{"compound": "ScAu2Ga7", "space_group": "I4/mmm", "method": "GGA-PBEsol", "volume [Å³/atom]": 17.9}
{"compound": "YPd", "space_group": "Cmcm, no. 63", "method": "GGA-PBEsol", "volume [Å³/atom]": 21.6}
{"compound": "Ca2Ti2SnO8", "space_group": "C2/m", "system": "-3% uniaxial strain along [001]", "method": "rigid-ion Morse (force field)", "volume [Å³/atom]": 13.0}
{"compound": "Ti2Ru4Ni2Al3Si", "space_group": "I4mm, no. 107", "system": "biaxial ε∥ = -2%, (001) plane", "method": "r²SCAN", "volume [Å³/atom]": 12.8}
{"compound": "Ca2Rh3Pt", "space_group": "R-3m, no. 166", "system": "external pressure of 2.5 GPa", "method": "r²SCAN", "volume [Å³/atom]": 17.6}
{"compound": "plutonium trihydride", "space_group": "P6_3/mmc, no. 194", "method": "r²SCAN", "volume [Å³/atom]": 10.4}
{"compound": "Mn5FePt2Ni8", "space_group": "P-1, no. 2", "system": "biaxial ε∥ = -1%, (001) plane", "method": "SevenNet-l3i5 (machine-learned potential)", "volume [Å³/atom]": 12.0}
{"compound": "ordered InP0.5As0.25Sb0.25", "space_group": "P3m1, no. 156", "method": "GFN1-xTB (tight binding)", "volume [Å³/atom]": 28.6}
{"compound": "Ir4Pt6Ni2CuAu3", "space_group": "P1, no. 1", "system": "external pressure of 6 GPa", "method": "r²SCAN", "volume [Å³/atom]": 14.3}
{"compound": "montroydite (mercuric oxide)", "space_group": "Pnma, no. 62", "system": "biaxial ε∥ = -2.4%, (010) plane", "method": "rev-vdW-DF2", "volume [Å³/atom]": 16.2, "expt.": "unstrained HgO (Pnma): volume 16.07 Å³/atom (diffraction)"}
{"compound": "Tl3SO3F3", "space_group": "R3, no. 146", "method": "HSE", "volume [Å³/atom]": 25.6}
{"compound": "TiMo2TaTe8", "space_group": "Pmm2, no. 25", "method": "r²SCAN+rVV10", "volume [Å³/atom]": 26.4}
{"compound": "Li3AgLu4Se8", "space_group": "P-3m1", "method": "r²SCAN", "volume [Å³/atom]": 22.7}
{"compound": "O2BrF", "space_group": "Cc, no. 9", "method": "HSE06+D3", "remark": "doubtful: two programs disagree under rev-vdW-DF2", "volume [Å³/atom]": 17.3}
{"compound": "Fe3Ir", "space_group": "P6_3/mmc, no. 194", "system": "biaxial ε∥ = -1.5%, (0001) plane", "method": "MACE-MPA-0 (machine-learned potential)", "volume [Å³/atom]": 12.1}
{"compound": "Ti3SbO2", "space_group": "P-3m1", "method": "GGA-PBEsol", "volume [Å³/atom]": 12.6}